DFT results

We ran PET-OMAD-S (machine-learned potential) on a neutral N-on-C antisite in Zr7C2N5 (P-1) (28-atom cell, from the pure elements) and found that its E_form is -1.83 eV.

When P substituting for S in CoTeS2 (R-3m) (12.5% P) is calculated with HSE, the mean density of states in a window of roughly ±0.4 eV centred on EF is 0.236 states/eV per atom.

When Zr₂Ge (#189) is calculated with GGA-PBEsol, the C33 is 186.4 GPa, the C44 is 82.92 GPa, the ν (Hill average) is 0.269, the longitudinal wave speed cL in a polycrystal is 5.618 km/s, the transverse acoustic velocity vT in polycrystalline form is 3.159 km/s and the Debye temperature from elastic constants is 387.2 K.

When the (010) surface of MnGa2O4 (C2/m) (6.0 Å film) is calculated with r²SCAN (remark: not the ground state), the valence band maximum below the vacuum level is 4.69 eV.

We ran HISS on the (110) surface of Pb2Ti3O8 (C2/m) (10.6 Å film) and found that its computed electronic band gap is 4.35 eV.

When a vanadium-on-Nb substitution in NbPbF₆ (#225) (substituted fraction x = 1/4) is calculated with HSE, the mean density of states in a window of roughly ±0.4 eV centred on EF is 0.158 states/eV per atom, the spin polarization P close to the Fermi level is 100 %, the net spin magnetic moment per cell is 4 Bohr magnetons and the largest on-site spin moment is 1.655 Bohr magnetons.

We ran HSE on the (101̄0) surface of Al₅Co (#164) (film thickness 4.9 Å) and found that its computed electronic band gap is 0.00 eV.

When a neutral H interstitial defect (Hᵢ) in Sn₈Cu₅Au₃ (#164) (48-site supercell, all Δμ = 0 relative to the elemental phases) is calculated with PET-OMat-S (machine-learned potential), the E_form is 0.78 eV.

When a neutral Ba vacancy defect (VBa) in MgBaO₂ (#152) (36-site supercell, all Δμ = 0 relative to the elemental phases) is calculated with GGA-PBEsol, the E_form is 7.88 eV.

When zirconium(IV) molybdate (ZrMo₂O₈) (#12) is calculated with rSCAN, the computed electronic band gap is 3.14 eV.

When CN (#58) is calculated with HSE06+BSE, the real part of the complex refractive index at 589 nm with excitonic effects is 2.239. In the lab, CN (Pbca) shows a refractive index of 1.462 (film, at 670 nm, 100 K, two-laser interferometry).

When a Bi-on-Pb substitution (BiPb) in CrPbCs₂Cl₆ (#87) (substituted fraction x = 1/4) is calculated with GGA-PBEsol, the lattice parameter along the a axis is 7.444 Å, the lattice parameter c is 10.53 Å, the average distance from the dopant site to its 6 nearest neighbors is 2.757 Å and the ΔV_atom/V_atom is 0.064 %.

When a 2D form of HfSe₅ (#63) (layer number N = 1) is calculated with rev-vdW-DF2 (remark: doubtful), the work function φ is 5.18 eV.

When a 2D form of titanium(I) fluoride (TiF) (#166) (layer number N = 1) is calculated with DFT-LDA, the mean density of states in a window of roughly ±0.2 eV centred on EF is 0.339 states/eV per atom.

We ran r2SCAN+rVV10 on a neutral H interstitial defect (Hᵢ) in beryllium selenide (BeSe) (#129) (64-atom simulation cell) and found that its net spin magnetic moment per cell is 1 Bohr magnetons and its largest on-site spin moment is 0.648 Bohr magnetons.

When PbY₂Te₄ (#12) is calculated with GGA-PBEsol, the compression modulus is 33 GPa.